Compound  Space group  Case  experiment  Functional  V/N [Å3/atom]
Ag3Au2  R-3m  -  -  r2SCAN  17
Ga3NiPt2Ti3  P-62m  -  -  PBEsol  15
Cs2SiS3  C2/m  -1.5% uniaxial strain along [010]  -  PBEsol  32
Lu3LaN2Se2F2  Cm  -  -  r²SCAN+SOC  19
hexagonal Sb2Te  P-3m1  -  -  rVV10  34
Ba  Im-3m  -  volume 63.44 Å³/atom (300 K, diffraction)  r2SCAN  65
LiCuInAlTe4  I-4  -  -  r2SCAN  30
Sc2GeTe  R3m  -  -  revTPSS  23
Ga4NPAs2  P-42m  -  -  r2SCAN  19
Ga2MgSeSTe2  P1  -  -  LDA  27
SnGe  P3m1  (11-20) plane strained biaxially by -0.75%  -  GFN1-xTB (tight binding)  28
W4Rh  I4/m  -  -  optB88-vdW  16
Ca2RhN2  I4/mmm  -  -  PBEsol  15
LiAgNaSb  P63mc  (0001) plane strained biaxially by +0.5%  -  HSE06  22
BBr3  P63/m  at 4 GPa  BBr3 (P63/m) at ambient pressure: volume 30.65 Å³/atom (diffraction)  rVV10  24
AlGaIn2As4  P-4m2  -  -  LDA  25